vanadium pentafluoride (#9), at 2 GPa by MACE-MPA-0+D3(BJ) (machine-learned potential) => volume 15.0 Å³/atom; vs experiment: VF5 (Pnma) at ambient pressure: volume 14.16 Å³/atom (diffraction)